Simulation summary

Crystal  Symmetry  Method  Remark  Result  observed
Ba2FeMoO6 (barium iron molybdenum oxide)  R-3m, rhombohedral  r²SCAN  -  largest local moment 3.72 μ_B; μ_0M 0.34 T; Fermi-level spin polarization magnitude 100 %; energetic preference for ferromagnetism over the lowest-lying alternative ordering 20 meV per magnetic atom  Ba2FeMoO6 (Fm-3m): ordered moment 4.1 μB (for Fe, 10 K, neutron powder diffraction), saturation moment per atom 0.372 μB (polycrystal, 10 K, SQUID magnetometry)
Fe4As3P  Pm, monoclinic  r²SCAN  -  largest local moment 1.84 μ_B; μ_0M 0.00 T; Fermi-level spin polarization magnitude 11 %; energetic preference for ferromagnetism over the lowest-lying alternative ordering -144 meV per magnetic atom  -
KFeCoAs2 (potassium iron cobalt arsenide)  P2_1/m, monoclinic  r²SCAN  -  largest local moment 2.82 μ_B; μ_0M 0.00 T; Fermi-level spin polarization magnitude 0.0 %  -
LiNiO2 (lithium nickel oxide)  I4_1/amd, tetragonal  r²SCAN  -  largest local moment 0.99 μ_B; μ_0M 0.36 T; Fermi-level spin polarization magnitude 100 %; energetic preference for ferromagnetism over the lowest-lying alternative ordering 10 meV per magnetic atom  -
CrTiO4 (chromium titanium oxide)  I4_1md, tetragonal  r2SCAN+U  -  largest local moment 1.84 μ_B; μ_0M 0.39 T; Fermi-level spin polarization magnitude 100 %; energetic preference for ferromagnetism over the lowest-lying alternative ordering 24 meV per magnetic atom  -
Np-Ru-Bi compound Np3Ru2Bi  P4/mmm, tetragonal  PBE  -  largest local moment 4.34 μ_B; μ_0M 0.98 T; Fermi-level spin polarization magnitude 78 %; energetic preference for ferromagnetism over the lowest-lying alternative ordering 5 meV per magnetic atom  -
MnHfO3 (manganese hafnium oxide)  R-3, rhombohedral  r²SCAN  -  largest local moment 4.17 μ_B; μ_0M 0.00 T; energetic preference for ferromagnetism over the lowest-lying alternative ordering -18 meV per magnetic atom  -
Ag2FeSnSe4 (silver iron tin selenide)  I-42m, tetragonal  r²SCAN  -  largest local moment 3.32 μ_B; μ_0M 0.00 T; energetic preference for ferromagnetism over the lowest-lying alternative ordering -17 meV per magnetic atom  -
TlBa2FeO5 (thallium barium iron oxide)  P4/mmm, tetragonal  r2SCAN+U  -  largest local moment 3.84 μ_B; μ_0M 0.00 T; energetic preference for ferromagnetism over the lowest-lying alternative ordering -136 meV per magnetic atom  -
CoB2O4  Pc, monoclinic  r2SCAN+U  -  largest local moment 2.53 μ_B; μ_0M 0.00 T; energetic preference for ferromagnetism over the lowest-lying alternative ordering -7.8 meV per magnetic atom  -
VFe6Ge6 (vanadium iron germanide)  P6/mmm, hexagonal  PBE  -  largest local moment 1.94 μ_B; μ_0M 0.00 T; Fermi-level spin polarization magnitude 0.0 %; energetic preference for ferromagnetism over the lowest-lying alternative ordering -30 meV per magnetic atom  -
Rb2KGdCl6 (rubidium potassium gadolinium chloride)  Fm-3m, cubic  r²SCAN  -  largest local moment 6.94 μ_B; μ_0M 0.23 T; energetic preference for ferromagnetism over the lowest-lying alternative ordering 0.0 meV per magnetic atom  -
MnRe2O8  C2/m  r2SCAN+rVV10  -  largest local moment 4.10 μ_B; μ_0M 0.00 T; energetic preference for ferromagnetism over the lowest-lying alternative ordering -9 meV per magnetic atom  -
triclinic FeVO4  P-1  HSE06  -  largest local moment 4.03 μ_B; μ_0M 0.00 T; energetic preference for ferromagnetism over the lowest-lying alternative ordering -7 meV per magnetic atom  ordered moment 4.51 μB (for Fe, the largest of three sites, along the ellipse's major axis, at 2 K, by neutron diffraction)
TiV  Fd-3m  PBE  -  largest local moment 0.78 μ_B; μ_0M 0.00 T; Fermi-level spin polarization magnitude 0.0 %; energetic preference for ferromagnetism over the lowest-lying alternative ordering -11 meV per magnetic atom  -
AgV2S4  C2/m  r²SCAN  the magnetic order is undecided  largest local moment 1.38 μ_B; μ_0M 0.25 T; Fermi-level spin polarization magnitude 100 %; energetic preference for ferromagnetism over the lowest-lying alternative ordering 0.0 meV per magnetic atom  -